{"formula": "NiAs-type PtBi", "sg": "P63/mmc", "case": "(11-20) surface, 4.3 Å film", "xc": "LDA", "surface energy [J/m2]": 0.64}
{"formula": "Hg4SeTe3", "sg": "Cm", "xc": "PET-OMat-S+D3(BJ) (machine-learned potential)", "bulk modulus [GPa]": 39}
{"formula": "CaMnSi", "sg": "P4/nmm", "case": "(100) surface, 7.8 Å film", "xc": "PBEsol", "net moment [μB/atom]": 0.67}
{"formula": "delta′-niobium mononitride", "case": "Ta_Nb defect, 12.5% Ta doping", "xc": "PBEsol", "density of states within about 0.4 eV of the Fermi level [states/eV per atom]": 0.199}
{"formula": "hexagonal nickel antimonide(11-20) slab", "case": "7.8 Å thick film", "xc": "PBE", "surface energy [J/m2]": 1.02}
{"formula": "RbKMg2F6", "sg": "P4/mmm", "case": "neutral K_Mg defect, 30-atom simulation cell", "xc": "PBEsol", "net spin moment of the cell [μB]": 1, "largest spin moment on one atom [μB]": 0.108}
{"formula": "BiSbSeTe2", "case": "Mg substituting for Bi in a sheet, 1 in 4", "xc": "PBEsol", "lattice constant a [Å]": 4.203, "lattice constant b [Å]": 7.226, "height between the outermost atoms [Å]": 7.070, "mean distance from the doped site to its 6 nearest neighbours [Å]": 2.864, "change in area per atom [%]": -1.173}
{"formula": "aurostibite (gold diantimonide)", "case": "Pb_Sb defect, substitution level 1/16", "xc": "r2SCAN", "substitution energy [eV]": 0.01}
{"formula": "W2Mo", "sg": "P-3m1", "case": "neutral Mo_W defect, supercell size: 27 atoms, chemical potential limit: Mo-rich", "xc": "r²SCAN+SOC", "remark": "doubtful: it includes the strain energy of another functional's geometry", "defect formation energy [eV]": 0.01}
{"formula": "PdPb2(101) slab", "sg": "I4/mcm", "case": "8.9 Å thick film", "xc": "r2SCAN", "work function [eV]": 3.99}
{"formula": "ScBC(11-20) slab", "sg": "P63/mmc", "case": "7.3 Å thick film", "xc": "PET-OMat-S (machine-learned potential)", "surface energy [J/m2]": 1.95}
{"formula": "GeSi4", "sg": "R3m", "case": "neutral Si_i defect, supercell size: 40 atoms, chemical potential limit: Si-rich", "xc": "PBEsol", "remark": "doubtful", "defect formation energy [eV]": 3.11}
{"formula": "GaAlPSb(11-20) slab", "sg": "R3m", "case": "6.2 Å thick film", "xc": "PET-OMat-S (machine-learned potential)", "surface energy [J/m2]": 0.52}
{"formula": "HgSbS3", "case": "sheet", "xc": "PBEsol+D3", "ionization energy [eV]": 6.02}
{"formula": "RuNi", "sg": "P4/mmm", "case": "(110) surface, 5.5 Å film", "xc": "PW91", "density of states within about 0.2 eV of the Fermi level [states/eV per atom]": 1.671}
{"formula": "PtCuAl4(110) slab", "sg": "Cmme", "case": "6.7 Å thick film", "xc": "r2SCAN", "density of states within about 0.2 eV of the Fermi level [states/eV per atom]": 0.440}
{"formula": "wurtzite cadmium selenide(10-10) slab", "case": "7.5 Å thick film", "xc": "optB88-vdW", "remark": "doubtful: it includes the strain energy of another functional's geometry", "surface energy [J/m2]": 0.38}
{"formula": "FeAsCl(010) slab", "sg": "Pmn21", "case": "22.9 Å thick film", "xc": "PBEsol", "remark": "doubtful", "ionization energy [eV]": 4.87}
{"formula": "NiAs-type manganese(II) telluride(11-20) slab", "case": "4.2 Å thick film", "xc": "PBE", "remark": "not the ground state", "net moment [μB/atom]": 2.27}
{"formula": "Sc4InN5(110) slab", "sg": "I4/mmm", "case": "6.8 Å thick film", "xc": "WC", "remark": "doubtful: it includes the strain energy of another functional's geometry", "surface energy [J/m2]": 1.31}
{"formula": "2H-molybdenum ditelluride", "xc": "PBE", "mean electron mass [m_e]": 0.49}
{"formula": "TiP-type ZrAs", "sg": "P63/mmc", "case": "(11-20) surface, 9.5 Å film", "xc": "MACE-MPA-0 (machine-learned potential)", "surface energy [J/m2]": 1.33}
{"formula": "TaNbC2(100) slab", "sg": "C2/m", "case": "4.4 Å thick film", "xc": "RPBE", "density of states within about 0.2 eV of the Fermi level [states/eV per atom]": 0.310}
{"formula": "Ba2ZrNbO6", "sg": "P4/mmm", "case": "neutral Li_i defect, 30 atoms per supercell, pure elements as reference", "xc": "PBE", "defect formation energy [eV]": 1.54}
{"formula": "scandium aluminate", "sg": "R3c", "xc": "PBEsol", "elastic Debye temperature [K]": 779.8}
{"formula": "Li2Mo6P3Cl3", "sg": "Pm", "xc": "PBE+D3(BJ)", "energy of formation [eV/atom]": -0.38}
{"formula": "AlTaTe4", "sg": "P2/m", "case": "2D sheet, 1L", "xc": "LDA (VWN)", "remark": "doubtful: the k-mesh, or the interpolation on it, may be too coarse", "density of states within about 0.2 eV of the Fermi level [states/eV per atom]": 0.279}
{"formula": "Hf2GeSiO8", "sg": "I-4", "case": "neutral Si-on-Hf antisite (site 2 of 2), 24-atom cell, from the pure elements", "xc": "SevenNet-l3i5 (machine-learned potential)", "defect formation energy [eV]": 6.64}
{"formula": "chalcopyrite magnesium silicon phosphide", "xc": "PET-OMat-S (machine-learned potential)", "volume [Å³/atom]": 21.2, "experimental value": "volume 20.65 Å³/atom (diffraction)"}
{"formula": "IrAl", "sg": "P3m1", "case": "Cd_Al defect (site 2 of 4), biaxial ε∥ = -3% on (0001), doping level 1/16", "xc": "PBE", "lattice constant a [Å]": 2.777, "lattice constant c [Å]": 16.99, "mean distance from the doped site to its 12 nearest neighbours [Å]": 2.748, "change in volume per atom [%]": 1.114}
{"formula": "TaNbN2", "sg": "P-6m2", "case": "(11-20) surface, 8.8 Å film", "xc": "LDA", "surface energy [J/m2]": 3.53}
{"formula": "GeSiO4(001) slab", "sg": "P21", "case": "14.3 Å thick film", "xc": "PBE0@PBE", "calculated smallest direct gap [eV]": 5.286}